According to LDA on rescaled PBEsol geometries, Pt(553) surface (Fm3̄m) (non-reconstructed, misoriented from the (111) plane) (remark: not checked against measurements) has a γ_surf of 2.14 J/m². When Pt (Fm-3m) is measured, the mean surface energy is 2.49 J/m² (by extrapolating the liquid's surface tension to 0 K).
According to r2SCAN, Co on La's site in hexagonal La2O3 (P-3m1) (net spin 5 μB at charge +3 and 6 μB at charge +2) (remark: the same atoms are lower as another defect; may be a broken-symmetry spin state; the spin is unsure; one charge would lose its carrier to a band) has an offset ΔQ of the potential energy curve minima for charge states +3 and +2 of 4.87 amu^½ Å and a peak atomic displacement for the +3/+2 charge-state pair of 0.59 Å.
According to LDA on r2SCAN+rVV10 geometries, an unsupported 10-cation-layer slab model of the rutile (P42/mnm) TiO₂ (001) surface (2×2 (84 Å²), 2×[O ⟶ 2 Cl] on each face) (remark: not checked against measurements) has a γ_surf (mean of both faces, relative to the crystal and free HCl and H2O at 0 K) of 0.90 J/m², a total-energy change per oxygen atom of the bare film replaced by 2 Cl, with uptake of HCl and release of H₂O (exothermic if negative) of -1.808 eV and an absolute value of the vacuum-level discontinuity across the film of 0.01 eV.
According to PW6B95-D3(BJ)//ωB97X-D3(BJ), the gas-phase abstraction reaction of YCl₃ with SiCl₃ to give YCl₂ and SiCl₄ (remark: the same calculation in ωB97M-V missed its lab check on activation energies; the saddle lies below the separated products) has an enthalpy of the doublet transition state relative to the separated reactants at 298 K of -47.5 kJ mol⁻¹.